We ran DFT-PBEsol on orthorhombic Al3Ga3N4As2 (Amm2, orthorhombic) and found that its longest distance from As to its first shell of neighbours is 2.571 Å.

We ran PET-MAD-S 1.6 (machine-learned potential) on monoclinic AlGaNP (Pc, monoclinic) and found that its volume is 15 Å³ per atom.

When GaAlP2 (P3m1) (at 2 GPa) is calculated with PW91, the lowest optical phonon at the zone centre (negative if imaginary) is 87.75 cm⁻¹.

We ran DFT-r2SCAN on Mg2Co3Cu3C2 (P-4m2) (at 7.5 GPa) and found that its calculated band gap is 0.0 eV.

We ran DFT (LDA) on monoclinic HfZr3C2N2 (Cm, monoclinic) (-4.5% biaxial strain in the (001) plane) and found that its calculated band gap is 0.0 eV.

When cubic titanium(IV) oxide (Fm-3m, cubic) is calculated with DFT-r2SCAN, the calculated smallest direct gap is 2.228 eV. When TiO2 (anatase, I41/amd) is measured, the smallest direct gap is 3.98 eV (experiment quoted from earlier work).

When rhombohedral CdHg4Se5 (R3m, rhombohedral) is calculated with DFT-PBEsol, the volume is 29 Å³ per atom.

When tetragonal CoAg (P4/mmm, tetragonal) is calculated with LDA (VWN), the magnetic moment is 0.8 μB per atom.

When BaFe3Ni6P5 (P63/mmc) is calculated with DFT-PBE, the formation energy is -0.6 eV per atom.

When a sheet of CdSn2O3 (on the lattice of MgSn2O3) is calculated with DFT-r2SCAN, the calculated smallest direct gap is 1.507 eV.

We ran DFT-PBEsol on trigonal Sn7Si5 (P3m1, trigonal) and found that its volume is 28 Å³ per atom.

When hexagonal Au3Sn (P-6m2, hexagonal) (at 5 GPa) is calculated with PET-MAD-S 1.6 (machine-learned potential), the volume is 19 Å³ per atom.

When rhombohedral GaP (gallium monophosphide) (R-3m, rhombohedral) is calculated with MACE-MPA-0 (machine-learned potential), the bulk modulus is 84 GPa. Experimentally, GaP (F-43m) has a bulk modulus of 88.3 GPa.

When a 2D sheet of SbVC2 (+1.2% biaxial strain in its plane) is calculated with DFT-HSE06, the calculated smallest direct gap is 1.818 eV.

When orthorhombic tridymite (silicon(IV) oxide) (C222_1, orthorhombic) is calculated with DFT-PBEsol, the lattice constant a is 4.984 Å, the lattice constant b is 8.836 Å, the lattice constant c is 8.319 Å, the density is 2.179 g/cm³, the mean distance to the nearest neighbour is 1.615 Å and the shortest distance from Si to its first shell of neighbours is 1.610 Å. Measurements on SiO2 (C2221) find a = 5.034, b = 8.755, c = 8.212 Å (diffraction, on the paper's own axes) and a density of 2.26 g/cm³ (α-tridymite, natural mineral).

When SrCaS2 (P4/mmm) is calculated with PBEsol+D3, the elastic Debye temperature is 390.1 K.